{"compound": "anti-CdCl2-type cesium oxide", "system": "(0001) in-plane biaxial strain of +2%", "method": "PET-OMat-S (machine-learned potential)", "V/N [A^3/atom]": 38, "experiment": "unstrained Cs2O (R-3m): volume = 33.10 Å³/atom (diffraction)"}
{"compound": "SnGePb3", "space_group": "Cm", "method": "PET-OMat-S (machine-learned potential)", "heat of formation [eV atom⁻¹]": 0.2}
{"compound": "Li3KH8N4", "space_group": "I-4", "system": "cell parameters taken from AgLi3H8N4", "method": "PBEsol", "mean nearest-neighbour distance [angstrom]": 1.308, "mean distance between the potassium site and the 14 closest atoms [angstrom]": 2.677}
{"compound": "AgRu", "space_group": "Cmmm", "system": "at a pressure of 6 GPa", "method": "PBE", "near-Fermi-level density of states (DOS, window half-width ≈ 0.2 eV) [states/eV per atom]": 1.275, "mean Fermi velocity ⟨v_F⟩ [10⁵ m/s]": 3.781, "spin polarization around the Fermi energy [%]": 3.13, "largest local spin magnetic moment μ_spin [Bohr magnetons]": 0.428}
{"compound": "Al2PAs", "space_group": "P-4m2", "system": "[100]–[001] shear strain: +3.6%", "method": "PBE", "static relative permittivity": 11}
{"compound": "germanium selenide", "space_group": "P63mc", "method": "MACE-MPA-0 (machine-learned potential)", "remark": "doubtful: it includes the strain energy of another functional's geometry", "heat of formation [eV atom⁻¹]": -0.1, "experiment": "GeSe (Pnma): formation enthalpy = -50.3 kJ/mol (298.15 K, fluorine combustion calorimetry)"}
{"compound": "monoclinic InSe", "space_group": "C2/m", "method": "PBE+D3(BJ)", "B_0 [GPa]": 33, "experiment": "bulk modulus = 44 GPa (equation-of-state fit)"}
{"compound": "cubic barium disilicide", "space_group": "P4132", "method": "PBEsol", "remark": "without LO-TO splitting", "maximum zone-center phonon frequency (no LO-TO splitting) [cm-1]": 369, "experiment": "BaSi2 (orthorhombic, Pnma): highest zone-centre phonon = 486 cm⁻¹ (film, Raman microscopy)"}
{"compound": "molybdenum monoarsenide", "space_group": "P63/mmc", "method": "PBEsol", "V/N [A^3/atom]": 16}
{"compound": "AlSc5N6", "space_group": "P31m", "method": "PBEsol", "elastic modulus C13 [GPa]": 105.2, "elastic modulus C33 [GPa]": 285.3, "elastic modulus C44 [GPa]": 132.8, "Poisson's ratio (Hill)": 0.320, "polycrystalline longitudinal elastic wave velocity v_l [km/s]": 8.495, "polycrystalline shear wave velocity [km/s]": 4.370}
{"compound": "CdCr2YO6", "space_group": "Pm", "method": "r2SCAN", "largest local spin magnetic moment μ_spin [Bohr magnetons]": 2.710}
{"compound": "MnNaK4O4", "space_group": "Pmmn", "method": "PBE+U", "magnetization M [Bohr magnetons per atom]": 0.4}
{"compound": "SnSi3C2Ge2", "space_group": "Pmm2", "system": "(001) in-plane biaxial strain of +0.8%", "method": "r2SCAN", "remark": "doubtful", "E_strain [meV per atom]": 0.971}
{"compound": "L12 Al3Lu", "system": "cell parameters taken from LuGa3", "method": "PBE", "B_0 [GPa]": 73}
{"compound": "Ge3Si3N8", "space_group": "P31c", "system": "(0001) in-plane biaxial strain of +3%", "method": "r2SCAN", "a [angstrom]": 8.196, "unit-cell parameter c [angstrom]": 5.695, "mass density [g/cm^3]": 4.151, "mean nearest-neighbour distance [angstrom]": 1.782, "shortest bond length from N to its first coordination sphere [angstrom]": 1.749, "first-shell N bond distance (max.) [angstrom]": 1.900}
{"compound": "B3 beryllium selenide", "system": "uniaxial [111] strain of -3.6%, laterally clamped", "method": "PBE+D3(BJ)", "E_strain [meV per atom]": 12.69, "σ (uniaxial, tension positive) [GPa]": -6.844}